DFT results

| Formula | Symmetry | Case | Functional | Remark | Result | measured |
|---|---|---|---|---|---|---|
| Sn3PdRh2La2 | Amm2, #38 | - | SevenNet-l3i5 (machine-learned potential) | - | cell volume per atom 23.8 Å³/atom | - |
| CuPt12Ti3 | P4/mmm, #123 | using the Mn3Pt12Cu cell parameters | r²SCAN | - | D(E) averaged from about 0.4 eV below to about 0.4 eV above EF 0.556 states/eV per atom; polycrystalline shear modulus in the Voigt-Reuss-Hill approximation 106.2 GPa; Young's modulus E in the Hill approximation 280.6 GPa; C11 370.9 GPa; C12 209.3 GPa; C13 206.1 GPa | - |
| UIr2 | Fd-3m | - | WC | - | net magnetization 0.37 Bohr magnetons per atom | - |
| Pd4FeMn3 | P2/m, #10 | biaxially strained by -0.5% in the (001) plane | vdW-DF2 | - | D(E) averaged from about 0.2 eV below to about 0.2 eV above EF 0.703 states/eV per atom; spin polarisation in the vicinity of the Fermi level -54.23 %; largest single-site spin moment (m_max) 3.722 μB | - |
| pyrite-type SiN2 | - | +2.4% (001) biaxial strain, out-of-plane dimension fixed | HSE06 | - | electron effective mass m* 0.57 m_e | - |
| CuV | Pm-3m, #221 | - | r2SCAN+rVV10 | - | cell volume per atom 12.6 Å³/atom | - |
| tetrataenite (NiFe) | - | - | LDA | - | D(E) averaged from about 0.2 eV below to about 0.2 eV above EF 0.658 states/eV per atom; mean Fermi speed 4.365 10⁵ m/s; spin polarisation in the vicinity of the Fermi level -28.00 %; largest single-site spin moment (m_max) 2.492 μB | NiFe (alloy, Fm-3m): ordered moment = 2.6 μB (for Fe, neutron diffuse scattering) |
| Sr2Cu3O5 | Cmmm | - | PBEsol+DMFT | - | long-time d-shell moment in the paramagnet (maximum over sites) 0.342 μB; largest unscreened (instantaneous) d-shell local moment 0.906 μB; quasiparticle mass enhancement factor m*/mb 3.100 | - |
| FeSn2 | Fddd | no spin | LDA | doubtful: it includes the strain energy of another functional's geometry | total energy with respect to the ferromagnetically initialised solution 26.48 meV per Fe atom | - |
| stannite-type HgCu2SiTe4 | - | -2% strain applied along the [100] axis | r2SCAN50 | - | calculated direct band gap 2.988 eV | - |
| Mo2As2P | Cm, #8 | - | rMS-RPBEl | doubtful: it includes the strain energy of another functional's geometry | formation energy per atom -0.30 eV/atom | - |
| BaSe | P6_3/mmc, #194 | - | mTASK | - | hole effective mass mh* harmonically averaged over directions 0.641 m_e | - |
| GeZr3O8 | P-4m2, #115 | - | LAK | doubtful: it includes the strain energy of another functional's geometry | formation energy per atom -3.14 eV/atom | - |
| AlAuB4 | P6/mmm | - | HSE06 | - | calculated energy gap 0.00 eV | - |
| TiMoZrHfO8 | P222, #16 | +0.8% strain applied along the [010] axis | r2SCAN+D3(BJ) | - | net magnetization 0.17 Bohr magnetons per atom | - |
| NbTaCaBaO6 | F-43m, #216 | +2% strain applied along the [001] axis | GGA-PBEsol | - | D(E) averaged from about 0.2 eV below to about 0.2 eV above EF 0.256 states/eV per atom; energy relative to the unstrained structure 5.056 meV per atom; axial stress under uniaxial loading (tensile positive) 6.112 GPa | - |